Calculated properties

compound & symmetry & case & measured & method & remark & result \\
\hline
ordered Mg$_{0.75}$Cd$_{0.25}$O & P3m1 & - & - & AM05 & - & ΔH$_f$ -2.18 eV/atom \\
(11$\bar{2}$0)-oriented AlAsIn$_2$P$_2$ surface & P3m1 & 6.1 Å thick film & - & SCAN & doubtful: it includes the strain energy of another functional's geometry & E$_{surf}$ 0.75 J m⁻² \\
(11$\bar{2}$0)-oriented ordered GaP$_{0.2}$As$_{0.8}$ surface & R3m & 6.0 Å thick film & - & WC & - & ionization potential 5.01 eV \\
zinc-blende CdTe & F-43m & Bi substituting for Te, 1 in 16 & - & DFT-r2SCAN & doubtful & cell spin magnetic moment 1 μB; maximum site-projected spin moment 0.185 μB \\
(100)-oriented P$_2$W surface & C2/m & 11.1 Å thick film & - & DFT-PBEsol & - & mean distance to the closest neighbouring atom 2.402 Å; z$_{max}$ − z$_{min}$ of the slab's atomic positions 9.403 Å; minimum nearest-neighbour distance 2.233 Å \\
Au & Fm-3m & - & a = 4.07 Å (fcc, 298 K) & DFT-PBE & doubtful & a-axis lattice constant 4.155 Å; mean distance to the closest neighbouring atom 2.938 Å \\
(11$\bar{2}$0)-oriented PbSeSnTe surface & R3m & 8.8 Å thick film & - & HSE06@PBE & - & ionization potential 4.80 eV \\
BiSbSeTe$_2$ & Cm & - & - & PET-MAD-S 1.6 (machine-learned potential) & - & atomic volume 33.0 Å³/atom \\
CdN$_2$Zr & R$\bar{3}$m & neutral $\mathrm{Cu_{i}}$ defect, relative to the pure elements, supercell of 28 atoms & - & r²SCAN+rVV10 & doubtful: it includes the strain energy of another functional's geometry & formation energy E$_f$ 4.09 eV \\
Al$_6$Ga$_2$N$_7$Si & Pm & dopants far apart & - & MACE-MPA-0 (machine-learned potential) & - & pair interaction energy (negative = attractive) -0.227 eV \\
CsICl2 & R-3m & S substituting for I, 1 in 8 & - & MS2 & - & cell spin magnetic moment 1 μB; maximum site-projected spin moment 0.421 μB \\
(100)-oriented CaLi$_2$O$_4$Si surface & I$\bar{4}$2m & 12.6 Å thick film & - & DFT-r2SCAN & - & E$_{surf}$ 1.20 J m⁻² \\
Cd5SeTe4 & R3m & (11-20) surface, 6.9 Å film & bulk Cd5SeTe4 (alloy, F-43m): band gap 1.43 eV (photoluminescence) & DFT-PBE & - & calculated electronic band gap 1.43 eV \\
AgTe$_3$ & Im$\bar{3}$m & - & AgTe3 (phase not stated): band gap 0 eV (a metal, no gap) & DFT-r2SCAN & - & calculated electronic band gap 0.00 eV \\
FeLi$_2$MnO$_8$V$_2$ & C2/m & - & - & DFT-PBEsol & - & mean distance to the closest neighbouring atom 1.790 Å; a-axis lattice constant 8.491 Å; lattice angle β of the conventional cell 90.21 deg; average distance d$_{avg}$ from Mn to the 6 nearest atoms 2.116 Å \\
Sb$_2$Se$_2$Te & R$\bar{3}$m & - & - & WC & - & calculated minimum vertical band gap 0.315 eV \\
As$_2$GeOSi & P2$_1$ & - & - & DFT-PBEsol & - & atomic volume 20.3 Å³/atom \\
(11$\bar{2}$0)-oriented Cd$_2$PSbSr surface & P3m1 & 4.5 Å thick film & - & vdW-DF-cx & - & conduction band minimum below the vacuum level 3.16 eV \\
(100)-oriented AlIn$_2$N$_3$ surface & Cmc2$_1$ & 5.1 Å thick film & - & DFT (LDA) & - & calculated electronic band gap 0.28 eV \\
CdCl$_8$Li$_6$ & Fm$\bar{3}$m & - & - & SevenNet-0+D3(BJ) (machine-learned potential) & - & ΔH$_f$ -1.85 eV/atom \\
BaSiN2 & Cmce & (001) surface, 7.7 Å film & bulk BaSiN2 (Cmce): optical gap 4.1 eV (roughly, at an unstated temperature) & HSE06@PBE & - & calculated electronic band gap 2.69 eV \\
WMoSSe3 & Cm & sheet, 2 layers & - & DFT-HSE06 & doubtful & ionization potential 5.70 eV \\
RbKTiCl$_6$ & #216 & - & - & PET-MAD-S 1.6 (machine-learned potential) & - & θ$_D$^el 189.4 K \\
CGeSi$_4$ & P3m1 & neutral $\mathrm{V_{Ge}}$ defect, relative to the pure elements, supercell of 24 atoms & - & revPBE & doubtful: it includes the strain energy of another functional's geometry & formation energy E$_f$ 3.05 eV \\
GeMg$_2$O$_6$Si & R3 & neutral $\mathrm{Ge_{i}}$ defect, supercell of 40 atoms & - & DFT-PBE & - & maximum host-atom displacement 0.490 Å \\
IrSi$_4$Ti$_3$ & Pm & - & - & DFT-PBE & - & density of states N(E) averaged over approximately E$_F$ ± 0.4 eV 0.580 states/eV per atom \\
(11$\bar{2}$0)-oriented Al$_4$As$_3$GaSb$_2$ surface & R3m & 8.3 Å thick film & - & DFT-PBEsol & - & mean distance to the closest neighbouring atom 2.507 Å; z$_{max}$ − z$_{min}$ of the slab's atomic positions 7.316 Å; minimum nearest-neighbour distance 2.427 Å \\
ordered Si$_{0.875}$Ge$_{0.125}$ & R3 & - & - & DFT-r2SCAN & - & ρ$_{calc}$ 3.030 g/cc; mean distance to the closest neighbouring atom 2.355 Å; a-axis lattice constant 9.487 Å; lattice parameter c 5.680 Å; average distance d$_{avg}$ from Ge to the 4 nearest atoms 2.433 Å; average distance d$_{avg}$ from Si to the 4 nearest atoms 2.382 Å \\
(100)-oriented Ge$_2$MoSi$_2$W surface & Cmmm & 9.3 Å thick film & - & DFT-PBE & - & mean distance to the closest neighbouring atom 2.565 Å; z$_{max}$ − z$_{min}$ of the slab's atomic positions 7.378 Å; minimum nearest-neighbour distance 2.488 Å \\
AlInN$_4$ScY & Pm & - & - & PET-MAD-S 1.6 (machine-learned potential) & - & ΔH$_f$ -1.28 eV/atom \\
Fe$_2$Si$_2$Y & I4/mmm & - & - & DFT-PBEsol & - & atomic volume 14.5 Å³/atom \\
(100)-oriented As$_2$Nb surface & C2/m & 16.2 Å thick film & - & DFT (LDA) & - & density of states N(E) averaged over approximately E$_F$ ± 0.2 eV 0.388 states/eV per atom \\